{"compound": "MgPb", "space_group": "Pmma", "system": "(100) slab, 13.3-Å-thick slab", "method": "PBE+D3(BJ)", "work function [eV]": 3.9}
{"compound": "C2As2Te", "space_group": "P-3m1", "system": "sheet, 2-layer stack", "method": "DFT-LDA", "work function [eV]": 4.7}
{"compound": "TiVCo2Si2", "space_group": "Pmn21", "system": "(100) surface, 5.4 Å film", "method": "DFT-LDA", "work function [eV]": 4.9}
{"compound": "Pt2Mo-type MoNi2", "space_group": "Immm", "system": "(110) slab, 4.2-Å-thick slab", "method": "GGA-PBE", "work function [eV]": 4.9}
{"compound": "MnCoS2", "space_group": "R-3m", "system": "(11-20) slab, 5.3-Å-thick slab", "method": "GGA-PBEsol", "work function [eV]": 4.3}
{"compound": "WGe2", "space_group": "I4/mmm", "system": "(110) slab, 9.4-Å-thick slab", "method": "RPBE", "work function [eV]": 4.1}
{"compound": "TiCrO4", "space_group": "Cmmm", "system": "(100) slab, 9.6-Å-thick slab", "method": "GGA-PBEsol", "work function [eV]": 6.3}
{"compound": "Bi2Sb4Se3Te6", "system": "substitutional tin on the antimony site (site 1 of 2) in a sheet, 12.5% Sn doping", "method": "HSE", "remark": "doubtful: the k-mesh, or the interpolation on it, may be too coarse", "work function [eV]": 5.2}
{"compound": "ZnSnN2", "space_group": "P-6m2", "system": "(11-20) slab, 7.3-Å-thick slab", "method": "GGA-PBE", "work function [eV]": 4.4, "measured": "ZnSnN2 (Pna21): work function = 4.04 eV (film, (001) face, UPS)"}
{"compound": "SbVTe4", "space_group": "Pmn21", "system": "(100) surface, 5.4 Å film", "method": "GGA-PBE", "work function [eV]": 4.6}
{"compound": "CoNiCdGe", "space_group": "P4mm", "system": "(110) slab, 8.0-Å-thick slab", "method": "DFT-LDA", "work function [eV]": 4.7}
{"compound": "FeCu", "space_group": "P4/mmm", "system": "(110) slab, 7.0-Å-thick slab", "method": "GGA-PBEsol", "work function [eV]": 4.6}